First-principles data

With r2SCAN-L, we obtain for N-site O (O_N) in CNTa2 [Cmc21] (1 of 8 replaced) a DOS near E_F (about ±0.4 eV) of 0.495 states/eV per atom.
Calculations on the (100) surface of Lu2Cu2In [P4/mbm] (3.6 Å film) with HSE yield a theoretical bandgap energy of 0.0 eV.
Calculations on Ge-site As (As_Ge) (site 1 of 2) in ordered Y4Ge2.5Sn0.5 [I-4] (1 of 10 replaced) with r2SCAN+SOC yield a ΔE_sub of -1.0 eV.
With r²SCAN, we obtain for the (100) surface of WMnNi2 [I4/mmm] (5.3 Å film) a magnetization M of 0.8 μB per atom.
With PET-OMat-S+D3(BJ) (machine-learned potential), we obtain for the (010) facet of Hg2S2Te3Zn3 [Imm2] (6.4 Å thin film) a surface energy γ of 0.4 J/m².
With HSE03, we obtain for Ba-site Rb (Rb_Ba) in Ba4NZn4 [I4/mmm] (1 of 16 replaced) a DOS near E_F (about ±0.4 eV) of 0.655 states/eV per atom.
Calculations on the (001) facet of O5TiV2 [Cmcm] (4.9 Å thin film) with r2SCAN+D3(BJ)-ATM (remark: doubtful: it includes the strain energy of another functional's geometry) yield a surface energy γ of 1.4 J/m².
With GAM, we obtain for the (100) facet of AlFe2Pd8 [C2/m] (13.2 Å thin film) a magnetization M of 0.8 μB per atom.
Calculations on the (11-20) surface of RbBiF6 [R-3] (7.8 Å film) with TM yield a conduction band minimum below the vacuum level of 6.1 eV.
With MS-PBEl, we obtain for the (100) facet of SiTa2 [Pnma] (13.4 Å thin film) a work function φ of 3.6 eV.
Calculations on a neutral vacancy on the Si sublattice (V_Si) (site 10 of 13) in CGe2Si13 [Cm] (32 atoms per supercell) with HSE (remark: doubtful: a label or description may not fit the structure that was computed) yield a DOS near E_F (about ±0.4 eV) of 0.137 states/eV per atom.
Calculations on Ti-site Mo (Mo_Ti) in HfN4Ti2Zr [P4/mmm] (1 of 8 replaced) with optB88-vdW yield a DOS near E_F (about ±0.4 eV) of 0.470 states/eV per atom.
With LDA, we obtain for the (311) facet of L12 Pt3Ti (7.1 Å thin film) a work function φ of 5.2 eV. Experimentally, Pt3Ti (Pm-3m) has a work function of 5.02 eV (single crystal, (111) face, ultraviolet photoelectron spectroscopy).
With GGA-PBEsol, we obtain for O-site P (P_O) (site 1 of 2) in Rh2O3(II)-type Al2O3 (1 of 24 replaced) a net spin magnetization integrated over the cell of 1 μ_B and a highest spin moment of any atom of 0.342 μ_B.
With PBEsol+D3(BJ), we obtain for the (100) facet of Ca2FP [Pmmn] (9.6 Å thin film) (remark: doubtful: it includes the strain energy of another functional's geometry) a surface energy γ of 1.4 J/m².
Calculations on the (010) surface of Sr2GaSbP [P21/m] (4.4 Å film) with HSE12 yield a theoretical bandgap energy of 0.3 eV.